First-principles data

Measurements on Zr5Ge3 (P63/mcm) find a band gap of 0 eV (metallic, no gap).
Task: estimate the DFT (r2SCAN) result for Zr₅Ge₃ (space group P6₃/mcm).
Answer: theoretical bandgap 0.00 eV

Task: estimate the DFT (r2SCAN) result for Hf₃CoSi₃ (space group C2/m).
Answer: theoretical bandgap 0.00 eV

Q: What does DD-r2SCANH with spin-orbit coupling give for CuCdGaS₃ (space group Cm)?
A: The theoretical bandgap is 1.52 eV.

Task: estimate the hybrid DFT (HSE06) result for HfTaN₃ (space group Pnma).
Answer: theoretical bandgap 0.53 eV

Q: What does hybrid DFT (HSE06) give for CdGeN2 (space group Pna21)?
A: The theoretical bandgap is 2.27 eV.

Q: What does r2SCAN+rVV10 give for β-K2SO4-type Cs₂SeO₄?
A: The theoretical bandgap is 4.95 eV.

Task: estimate the DD-RSH-CAM with spin-orbit coupling result for MgGaAlTe₄ (space group I4̄).
Answer: theoretical bandgap 2.31 eV

When CdS (F-43m) is measured, the band gap is 2.41 eV (cubic).
Task: estimate the hybrid DFT (HSE06) result for zinc-blende CdS (space group F4̄3m).
Answer: theoretical bandgap 2.14 eV

Task: estimate the DFT (r2SCAN) result for Ba₂CuO₂Se (space group P4/mmm).
Answer: theoretical bandgap 0.00 eV

Task: estimate the hybrid DFT (HSE06) result for BaCaGeS₄ (space group P2₁/m).
Answer: theoretical bandgap 3.44 eV

Q: What does hybrid DFT (HSE06) give for Ba₂CuScO₄ (space group P4/mmm)?
A: The theoretical bandgap is 3.45 eV.

Task: estimate the r2SCAN+rVV10 result for In₂AlP₃ (space group Imm2).
Answer: theoretical bandgap 1.83 eV

Task: estimate the DFT (r2SCAN) result for HfMoTc2 (space group Fm-3m).
Answer: theoretical bandgap 0.00 eV

Q: What does hybrid DFT (HSE06) give for Sn(SeO3)2 (space group P21/c)?
A: The theoretical bandgap is 5.06 eV.

In experiments on CuAl0.5Ga0.5Se2 (alloy), the band gap is 2.21 eV (single crystal, 10 K, from A exciton series, wavelength-modulated reflectivity).
Q: What does DD-r2SCANH with spin-orbit coupling give for Cu2GaAlSe4 (space group I-4)?
A: The theoretical bandgap is 1.79 eV.

Task: estimate the DFT (r2SCAN) result for Y₂Hf₂N₃ (space group R3̄m).
Answer: theoretical bandgap 0.00 eV

Task: estimate the r2SCAN+rVV10 result for SrP3 (space group C2/m).
Answer: theoretical bandgap 0.51 eV

Task: estimate the r2SCAN+rVV10 result for RaGeS₃ (space group P2₁/c).
Answer: theoretical bandgap 2.77 eV

Task: estimate the hybrid DFT (HSE06) result for GdGaO₃ (space group Pnma).
Answer: theoretical bandgap 5.72 eV

Task: estimate the hybrid DFT (HSE06) result for SrMg₅Sb₄ (space group P3̄m1).
Answer: theoretical bandgap 0.88 eV

Q: What does hybrid DFT (HSE06) give for SrTa2Sb2O9 (space group Fmm2)?
A: The theoretical bandgap is 3.04 eV.

Q: What does DFT (r2SCAN) give for Y₃ZrN₄ (space group Cmmm)?
A: The theoretical bandgap is 0.00 eV.

Experiment gives TiCo (Pm-3m) a band gap of 0 eV (a metal, no gap).
Q: What does DFT (r2SCAN) give for B2 TiCo (nonmagnetic calculation)?
A: The theoretical bandgap is 0.00 eV.

Q: What does hybrid DFT (HSE06) give for β-Sr₂SiO₄?
A: The theoretical bandgap is 6.34 eV.

Task: estimate the DFT (r2SCAN) result for FeGa₄ (space group Im3̄m).
Answer: theoretical bandgap 0.00 eV

Q: What does DD-r2SCANH with spin-orbit coupling give for SrCa₂O₃ (space group P3̄m1)?
A: The theoretical bandgap is 6.36 eV.

Q: What does r2SCAN+D4 give for BiGeTe₃ (space group R3̄)?
A: The theoretical bandgap is 0.69 eV.

Q: What does DFT (r2SCAN) give for YCu₂Si₂ (space group I4/mmm)?
A: The theoretical bandgap is 0.00 eV.

In the lab, ZnCN2 (I-42d) shows a band gap of 4.32 eV (indirect gap).
Task: estimate the hybrid DFT (HSE06) result for ZnCN₂ (space group I4̄2d).
Answer: theoretical bandgap 4.90 eV

Task: estimate the DFT (r2SCAN) result for Y₅Pu₃Se₈ (space group R3̄m).
Answer: theoretical bandgap 0.00 eV

Q: What does hybrid DFT (HSE06) give for Ca₄As₂S (space group I4̄2d)?
A: The theoretical bandgap is 2.39 eV.

Q: What does hybrid DFT (HSE06) give for Sr₂LuBiO₆ (space group P2₁/c)?
A: The theoretical bandgap is 3.60 eV.